TaMo3C2N2 [P-6m2] was studied in r²SCAN+SOC, where its volume per atom equals 10.4 Å^3/atom.
Within PBEsol, Pd12SnBiAs2 [P2/m] is found to have a volume per atom of 15.6 Å^3/atom.
Within r²SCAN, SrPtAl2 [R-3m] is found to have a volume per atom of 23.0 Å^3/atom.
ordered RuGe0.5Si0.5 [P2_1] was studied in r²SCAN, where its volume per atom equals 13.7 Å^3/atom.
Ca2Pd5PtAl4 [Cmmm] was studied in SevenNet-0 (machine-learned potential), where its volume per atom equals 18.1 Å^3/atom.
LaSc3Al4O12 [Im-3m] was studied in PBEsol, where its volume per atom equals 9.7 Å^3/atom.
La4Ni5PtMn2Si8 [I-42m] was studied in HSE06, where its volume per atom equals 16.9 Å^3/atom.
Within PBEsol, RhNiSi3Ge [Pm] is found to have a volume per atom of 14.6 Å^3/atom.
alpha-neodymium metaborate was studied in MACE-MPA-0 (machine-learned potential), where its volume per atom equals 10.5 Å^3/atom. When it is measured, the volume is 10.36 Å³/atom (diffraction).
Ir2CoZn [P4mm] was studied in SevenNet-l3i5 (machine-learned potential), where its volume per atom equals 13.5 Å^3/atom.
Within r²SCAN, β2-Na2ThF6 is found to have a volume per atom of 13.1 Å^3/atom.
Within PET-OMat-S (machine-learned potential), Sc8MnFeAl6 [I4/mmm] is found to have a volume per atom of 18.4 Å^3/atom.
SrNb2O6 [P-31m] was studied in MACE-MPA-0 (machine-learned potential), where its volume per atom equals 15.0 Å^3/atom. Measurements on SrNb2O6 (P21/c) find a volume of 13.18 Å³/atom (diffraction).
Within MACE-MPA-0 (machine-learned potential), Zn7S3Te4 [Imm2] is found to have a volume per atom of 25.5 Å^3/atom.
Within r²SCAN, SrSbO2Cl [P2_1/m] is found to have a volume per atom of 21.4 Å^3/atom.
ordered Sr0.5Ca0.5F [R-3m] was studied in PET-MAD-S 1.6 (machine-learned potential), where its volume per atom equals 23.0 Å^3/atom.
TaTi3Si4 [Cmc2_1] was studied in HSE06, where its volume per atom equals 14.7 Å^3/atom.
Within r²SCAN, CdWSe4 [Pnc2] is found to have a volume per atom of 23.6 Å^3/atom.
TiCuNiAl [F-43m] was studied in MACE-MPA-0 (machine-learned potential), where its volume per atom equals 13.2 Å^3/atom.
Within r²SCAN, Li5SbO5 [C2/m] is found to have a volume per atom of 9.6 Å^3/atom. Experimentally, it has a volume of 9.64 Å³/atom (diffraction).
copper diphosphide [P2_1/c] was studied in MACE-MPA-0 (machine-learned potential), where its volume per atom equals 16.2 Å^3/atom. In the lab, CuP2 (P21/c) shows a volume of 16.14 Å³/atom (diffraction).
Ni4CoAu2In3 [Pm] was studied in r²SCAN, where its volume per atom equals 16.2 Å^3/atom.
Within EAM (force field), TiW6 [R-3] is found to have a volume per atom of 16.1 Å^3/atom.
Within PBEsol, Sr2Ba3CaN2Sb2 [Fmmm] is found to have a volume per atom of 28.8 Å^3/atom.
W2CoPt5 [Amm2] was studied in MACE-MPA-0 (machine-learned potential), where its volume per atom equals 14.9 Å^3/atom.
Within r²SCAN, HfNi3Ge2 [P6_3/mmc] is found to have a volume per atom of 13.3 Å^3/atom.
Within MACE-MPA-0+D3(BJ) (machine-learned potential), InGa2AlSe6 [C2/c] is found to have a volume per atom of 23.6 Å^3/atom.
Ca2Pd3Sb [P6_3/mmc] was studied in r²SCAN, where its volume per atom equals 20.1 Å^3/atom.
YLuLa6O2 [Pmma] was studied in r²SCAN, where its volume per atom equals 27.7 Å^3/atom.
NbAu2Ag [R3m] was studied in MACE-MPA-0 (machine-learned potential), where its volume per atom equals 18.0 Å^3/atom.
Within r²SCAN+rVV10, TiVInC [P6_3mc] is found to have a volume per atom of 14.0 Å^3/atom.
Cu2ZnIn2SeS4 [Cm] was studied in r²SCAN, where its volume per atom equals 21.5 Å^3/atom.